Computed values

Formula	Space group	Case	Method	Remark	Calculated smallest direct gap [eV]	experimental value
ordered In0.5GaAl0.5O3	Cm	+2% uniaxial strain along [001]	HSE06@PBE	-	3.709	-
NaCl-type silver monoiodide	-	+1.6% biaxial strain in the (001) plane	GGA-PBEsol	-	2.369	unstrained AgI (wurtzite, P63mc): band gap = 2.8 eV (300 K)
GeSiC2	P-3m1	-	HSE06@PBE	-	2.345	-
ordered W0.5Mo0.5Se0.5S0.5Te	P3m1	+0.8% uniaxial strain along [11-20]	LDA	-	0.797	-
Cs3NbO8	I-42m	on the lattice of Rb3NbO8	HSE06@PBE	-	5.372	-
lanthanum yttriate (LaYO3)	P3m1	-1.5% uniaxial strain along [1-100]	PBE0	-	6.762	-
stannous iodide (SnI2)	-	isolated sheet	GGA-PBEsol	-	2.349	-
ordered Ga0.5Al0.5As0.5P0.5	Cm	-	GGA-PBEsol	-	1.542	-
GeSn2N4	Pm	at 4 GPa	r²SCAN	-	0.988	-
InGa2Al3P6	Cm	-	PBE0@PBE	-	3.072	-
AgLiSb2F12	R-3m	-	HSE06@PBE	-	3.845	-
ordered MoS0.25Se1.75	Pm	-	HSE06@PBE	-	1.439	-
RbNa5S6	Amm2	+3% biaxial strain in the (010) plane	WC	-	1.496	-
In2GaPSb2	I-4m2	-2% uniaxial strain along [001]	PBE0	-	1.001	-
ZnSnS2	P-6m2	-	B3LYP	-	1.476	-
Al2InGaO6	P-6m2	-	r2SCAN+D4	-	2.440	-
ordered CuIn0.5Al0.5O2	P2/m	-2.4% biaxial strain in the (001) plane	GW (G0W0 from PBE)	-	2.221	-
Sb2SSeTe	R3m	+0.75% biaxial strain in the (0001) plane	B3LYP	doubtful: the step to a band edge, which was taken from another method's bands, may not hold here	0.989	-
LiC	Immm	+3% biaxial strain in the (001) plane	HSE06@PBE	-	4.819	-
ordered Mg0.5Zn0.5O	P-3m1	-	GGA-PBEsol	-	1.919	Mg0.5Zn0.5O (alloy, P63mc): band gap = 4.5 eV (film)
KPb2O6I	Fm-3m	-	r²SCAN	-	2.614	-
ordered W0.5Mo0.5O3	Amm2	+1.2% shear strain between [100] and [010]	HSE06@PBE	-	2.921	-
cubic SrTiO3	Pm-3m	-	WC	-	2.147	smallest direct gap = 3.75 eV (cubic perovskite, Γ-Γ)
ordered Sn0.25Si0.75C	P-43m	at 8 GPa	HSE06@PBE	-	2.576	-